NaB15 (space group Imma, No. 74) by revTPSS -> a-axis lattice constant 5.822 Å, b-axis lattice constant 10.256 Å, cell length c 8.380 Å [experiment: a = 5.847, b = 10.298, c = 8.415 Å (diffraction, on the paper's own axes)]
barium zinc pyrophosphate (space group P-1, No. 2) by LDA -> a-axis lattice constant 5.233 Å, b-axis lattice constant 7.193 Å, cell length c 7.455 Å, α 102.43 deg, β angle 92.65 deg, unit-cell parameter γ 94.24 deg
SnCoTi (space group F-43m, No. 216) by AM05 -> atomic volume 16.8 Å³/atom [experiment: volume 17.97 Å³/atom (diffraction)]
empressite (AgTe) by PBEsol -> formation enthalpy -0.01 eV/atom
bismuth oxyselenide (space group I4/mmm, No. 139) by HSEsol -> computed minimum direct energy gap 2.26 eV
blythite (Mn5Si3O12) by r2SCAN+rVV10 -> atomic volume 10.2 Å³/atom [experiment: volume 10.40 Å³/atom (diffraction)]
half-Heusler titanium nickel tin by rev-vdW-DF2 -> elastic tensor component C33 228 GPa, elastic tensor component C44 67.0 GPa, elastic tensor component C66 67.0 GPa
Bi12TiO20 (space group I23) by revTPSS -> a-axis lattice constant 10.168 Å [experiment: a = 10.202 Å (γ-Bi2O3-like (bcc), oxygen content 40-δ, powder X-ray diffraction)]
Heusler SnZrPd2 by HSEsol -> atomic volume 17.4 Å³/atom
cubic zirconia by r2SCAN+rVV10 -> formation enthalpy -3.76 eV/atom [experiment: ZrO2 (phase not stated): formation enthalpy -1097 kJ/mol (298 K)]
LaTe3 (space group Cmcm) by AM05 -> a-axis lattice constant 4.365 Å, b-axis lattice constant 27.508 Å, cell length c 4.364 Å [experiment: a = 4.392, b = 26.245, c = 4.417 Å (powder XRD, on the paper's own axes)]
Mn15Si26 (space group I-42d) by vdW-DF3-opt2 -> site-resolved spin magnetic moment of Mn 0.00 Bohr magnetons
rock-salt LiCl (space group Fm-3m) by PBEsol (remark: of the electrons alone, at long wavelengths) -> RI 1.75, optical anisotropy Δn 0.000 [experiment: refractive index 1.662 (NaCl type, at 589 nm, 291 K)]
gadolinium monosilicide (space group Pnma, No. 62) by PET-OMATPES (a learned potential that was trained on r2SCAN), at its own relaxed structure and not DFT's -> atomic volume 22.3 Å³/atom [experiment: volume 22.12 Å³/atom (diffraction)]
orpiment (arsenic trisulfide) (space group P2_1/c, No. 14) by rVV10 -> speed of sound for longitudinal waves 3.43 km/s, vT 1.96 km/s, ΘD 211 K [experiment: As2S3 (amorphous): longitudinal speed of sound 2.58 km/s (290 K), transverse speed of sound 1.49 km/s (290 K), Debye temperature 171 K (from elastic constants, sound velocities)]
sodium chloride by vdW-DF2 (remark: without LO-TO splitting) -> highest optical phonon frequency at Γ 163 cm^-1 [experiment: NaCl (Fm-3m): highest zone-centre phonon 164 cm⁻¹ (film, far-infrared transmission)]